First-principles data

Compound & Symmetry & System & experimental value & Theory & Result \\
\hline
ScZr3N5 & P-1 & - & - & r²SCAN+rVV10 & ΔH_f -1.9 eV/atom \\
SiTe2Se2 & Pca21 & - & - & r²SCAN+rVV10 & ρ_calc 4.88 g/cm³; E_compound − E_competing phases 35 meV atom⁻¹; energy of cohesion 3.31 eV/atom \\
Ti2CrMn2C2 & I4/mmm & double counting: fixed, bands: r2scan, kelvin: 600 & - & r²SCAN+DMFT at 600 K with a fixed double counting, paramagnetic & charge gap of the paramagnetic DMFT solution 0.0 eV; largest instantaneous local magnetic moment along one axis from DMFT 2.24 μB \\
anti-bixbyite Be3P2 & - & - & - & r²SCANh & ΔH_f -0.3 eV/atom \\
Fe3Co4 & R-3 & (3-2-12) face & - & r2SCAN & work function 4.9 eV \\
Ni2CuSi2 & C2/m & - & - & r2SCAN & average volume per atom 12 Å^3/atom \\
FeNi5Ge2 & I41/amd & (101) surface & - & r2SCAN & work function 4.7 eV \\
GeO2 & Pa-3 & - & - & DD-RSH-CAM with spin-orbit coupling & computed E_g^dir − E_g (DD-RSH-CAM) 0.00 eV \\
Sn2NbTe6 & P2/m & - & - & r²SCAN+rVV10 & average volume per atom 31 Å^3/atom \\
In3BiTe & P21/m & - & - & G₀W₀@HSE06 with spin-orbit coupling & signed inversion gap at the G0W0 level (negative when bands are inverted) 0.24 eV; energy margin of the topological classification (G0W0) 0.24 eV; persistent inversion energy in the single-shot GW approximation 0.24 eV \\
ZrO2 & P42/nmc & - & band gap = 5.8 eV (tetragonal); ZrO2 (tetragonal, P42/nmc): smallest direct gap = 5.87 eV (film, nanostructure, 5 nm layers in Al2O3 nanolaminate, Al2O3 absorption subtracted, optical transmission and reflection) & HSE06 & computed E_g (direct) 5.80 eV; computed E_g (with SOC) 5.71 eV \\
Fe2VSi & Fm-3m & - & volume = 11.15 Å³/atom (diffraction) & r2SCAN & average volume per atom 11 Å^3/atom \\
AuAlSi2 & R-3m & - & - & r2SCAN & magnetization M 0.0 Bohr magnetons per atom \\
SrYO2 & P-1 & - & - & r2SCAN & ρ_calc 4.35 g/cm³; E_compound − E_competing phases 71 meV atom⁻¹; energy of cohesion 6.00 eV/atom; density of states at the Fermi energy 0.14 per eV per atom \\
Ti6CrFe5N2 & Imma & - & - & r2SCAN & average volume per atom 12 Å^3/atom \\
V3Te2Se & Cmcm & - & - & r²SCAN+rVV10 & ΔH_f -0.6 eV/atom \\